Calculated properties

Within r²SCAN, BaAl2O(BO3)2 (space group R32) is found to have a net magnetization of 0.0 Bohr magnetons per atom.

Within the study of a defect (r2SCAN, against HSE06's band edges, with one trapped carrier's self-interaction removed), Ge on As's site in ZnAlAsSe (space group R3m) is found to have a formation energy of the defect with the Fermi level at mid-gap, under growth conditions that favour it of 0.69 eV.

Within GLLB-SC, HgCd3S4 (space group P-43m) is found to have a calculated difference between the direct and fundamental band gaps (GLLB-SC) of 0.00 eV.

Within r2SCAN+rVV10, the (311) surface of Zr3Cd3O (space group Fd-3m) is found to have a surface energy per unit area of 1.6 J/m2.

Within r2SCAN+U, α-Mn2O3 (space group Pbca) is found to have a cell volume per atom of 11 Å³/atom. In the lab, it shows a volume of 10.43 Å³/atom (diffraction).

Within r²SCAN, ZrFe3Ge2 (space group P6_3/mmc) is found to have a cell volume per atom of 15 Å³/atom.

Within r²SCAN, Sr2CuAl7 (space group P4mm) is found to have a G of 44 GPa and a tensile modulus of 107 GPa.

a Ba3LaO4(01-18) slab (space group R-3m) was studied in r²SCAN, where its vacuum work function equals 2.4 eV.

The (112) surface of NbRhGe (space group Pnma) was studied in r2SCAN+rVV10, where its surface energy per unit area equals 2.3 J/m2.

SiAs (space group P63/mmc) was studied in r2SCAN+rVV10, where its calculated Eg equals 0.6 eV. Measurements on SiAs (C2/m) find a band gap of 1.45 eV (powder, diffuse reflectance).

Fe7Ni (space group Im-3m) was studied in r²SCAN, where its maximum on-site magnetic moment equals 2.88 μ_B, its magnetization equals 2.48 T, its abs((N_↑ − N_↓)/(N_↑ + N_↓)) at EF equals 14 % and its lowest energy among non-FM spin configurations, referenced to FM equals 169 meV per magnetic atom.

NbNi4As2 (space group P4_2/mnm) was studied in r²SCAN, where its G equals 68 GPa and its tensile modulus equals 184 GPa.

Sc5Ge4 (space group Pnma) was studied in a learned potential, on slabs that it relaxed and DFT didn't, where its area-weighted surface energy of the Wulff shape (MLIP-relaxed slabs, no DFT relaxation) equals 1.50 J/m2, its percentage area of the dominant form in the equilibrium habit, from slabs optimised with a machine-learned interatomic potential and not DFT equals 21 %, its Wulff shape flatness (MLIP-relaxed slabs, no DFT relaxation) equals 1.042, its elongation of the equilibrium crystal shape from slabs relaxed with a machine-learned potential rather than DFT equals 1.01 and its sphericity Ψ of the Wulff construction from slabs optimized with a machine-learned interatomic potential and not with DFT equals 0.97.

Within r²SCAN, MoCoAs (space group Pnma) is found to have a maximum on-site magnetic moment of 0.72 μ_B, a magnetization of 0.02 T and an abs((N_↑ − N_↓)/(N_↑ + N_↓)) at EF of 37 %.

Sc3UN4 (space group I4/mmm) was studied in r²SCAN, where its ΔHf equals -2.0 eV/atom.

CuBe2GaS4 (space group I-42m) was studied in r2SCAN+rVV10, where its cell volume per atom equals 16 Å³/atom.

ScCrO3 (space group Pnma) was studied in r2SCAN+U+rVV10, where its maximum on-site magnetic moment equals 2.35 μ_B, its magnetization equals 0.00 T and its lowest energy among non-FM spin configurations, referenced to FM equals -16 meV per magnetic atom. Measurements on it find an ordered moment of 2.7 μB (for Cr, at 1.5 K, by neutron diffraction, on a powder).

Oxygen at an interstitial site (O_i) in NbP (space group I4_1md) was studied in PBEsol, where its single-atom oxygen binding energy in the host equals 1.35 eV, its excess volume of the cell with one added O atom over the pristine cell equals 9.2 Å^3 and its change in total magnetic moment of the cell on adding one O atom equals 0.00 μ_B.

Within r2SCANh, LaAg5F8 (space group I-4m2) is found to have a ΔHf of -2.1 eV/atom.

Within r²SCAN, a Mn2CoAl2B2(101) slab (space group Cmmm) is found to have a surface energy per unit area of 2.1 J/m2.

PbP7 (space group P2_1/c) was studied in DD-RSH-CAM with spin-orbit coupling, where its calculated Eg equals 1.1 eV.

Within r²SCAN, Ti2W (space group P-3m1) is found to have a G of 52 GPa and a tensile modulus of 141 GPa.

Within r²SCAN, CsCl-type LiAu (space group Pm-3m) is found to have a ρ_calc of 11.44 g/cm^3, an energy relative to competing phases of -32 meV per atom, a cohesive energy of 3.03 eV/atom and a Fermi-level density of states of 0.22 per eV per atom.

Within r2SCAN+rVV10, NaCl-type YBi is found to have a net magnetization of 0.0 Bohr magnetons per atom.